DFT results

r2SCAN+rVV10 run on AlNbMoO7 (P-1) finished: net magnetic moment = 0.0 μB per atom
r²SCAN run on tetragonal inverse Heusler SnRhMn₂ finished: net magnetic moment = 0.0 μB per atom [experiment: saturation moment per atom 0.4925 μB (inverse tetragonal Heusler, 1.8 K, SQUID magnetometry)]